DFT results

AlB2-type titanium diboride [P6/mmm] by r2SCAN -> calculated VBM–CBM gap 0.00 eV; vs measured: band gap = 0 eV (a metal, no gap)
cubic BaH₆IrNa [F4̄3m] by G0W0 with spin-orbit coupling -> calculated VBM–CBM gap 4.88 eV
cubic Cs₂S₅Sn₂ [P4̄3m] by HSE06 -> calculated VBM–CBM gap 3.14 eV
herzenbergite (tin monosulfide) by r2SCAN -> calculated VBM–CBM gap 0.69 eV; vs measured: band gap = 1.1 eV (orthorhombic, approximate)
trigonal Al₂Ga₄O₉ [P3̄c1] by an optimally tuned hybrid with spin-orbit coupling -> calculated VBM–CBM gap 6.46 eV
monoclinic Cu₃NaTe₂ [C2/m] by HSE06 -> calculated VBM–CBM gap 0.73 eV
orthorhombic barium tantalum oxynitride [Pmc2₁] by r2SCAN -> calculated VBM–CBM gap 1.93 eV; vs measured: BaTaO2N (cubic perovskite, Pm-3m): band gap = 1.8 eV (powder, diffuse reflectance)
trigonal FH₃Li₄ [P3m1] by HSE06 -> calculated VBM–CBM gap 5.45 eV
orthorhombic niobium(V) oxide [Pmm2], no spin by r2SCAN -> calculated VBM–CBM gap 1.00 eV; vs measured: Nb2O5 (phase not stated): band gap = 3.4 eV (approximate)
Pb2MgZnTe4 [P3m1] by HSE06 -> calculated VBM–CBM gap 1.59 eV
monoclinic BrCaSe [P2₁/c] by vdW-DF-cx -> calculated VBM–CBM gap 0.84 eV
CsK2Sb [Fm-3m] by DD-r²SCANH with spin-orbit coupling -> calculated VBM–CBM gap 2.21 eV; vs measured: band gap = 1.0 eV